DFT results

compound, symmetry, system, experiment, functional, remark, V/N [Å^3/atom]
Al2In4P3Sb3, "P3m1, #156", uniaxial strain ∥ [11-20]: -0.8%, -, mBEEF, -, 28.3
Hf3TiO8, C2/m, -2.4% biaxial strain in the (001) plane, -, r²SCAN, -, 11.8
Ge, "Cmcm, #63", -, "Ge (Fd-3m): volume 22.64 Å³/atom (298 K, diffraction)", r²SCAN, -, 24.6
AlIrMgZr, "F-43m, #216", -, -, LDA, -, 16.0
w-BN, P63mc, -, BN (F-43m): volume 5.91 Å³/atom (diffraction), r2SCAN+D3(BJ), -, 5.9
AsK2Li, "R3m, #160", -, -, r2SCAN+D3(BJ), doubtful: it relaxed to a cell whose proportions differ from the given one's by over 8%, 27.8
BaCaO4, Cmmm, -, -, SevenNet-0 (machine-learned potential), -, 15.1
Hg2Zn3Se4Te, R3m, -, -, BEEF-vdW, -, 28.3
O4PdRu, "Cmmm, #65", -, -, r2SCAN+rVV10, -, 10.5
KHI2, I4/mcm, -, -, MACE-MPA-0 (machine-learned potential), -, 35.7
Zr3N4, R-3m, -0.8% biaxial strain in the (0001) plane, unstrained Zr3N4 (I-43d): volume 10.94 Å³/atom (diffraction), LDA, -, 11.8
CdI6Pb2, "P-31m, #162", "(0001) biaxial strain, ε = -2.25%", -, LDA, -, 36.9
Al2PSb, "R3m, #160", at 3 GPa, -, PET-MAD-S 1.6 (machine-learned potential), -, 23.7
LaNbO6Sr2, "C2/m, #12", -, -, r²SCAN, -, 15.2
GaMn3N, "P4/mmm, #123", -, GaMn3N (Pm-3m): volume 11.85 Å³/atom (diffraction), HSE12s, not the ground state, 14.8
NbNi4, I4/m, -, -, HSE06, -, 11.7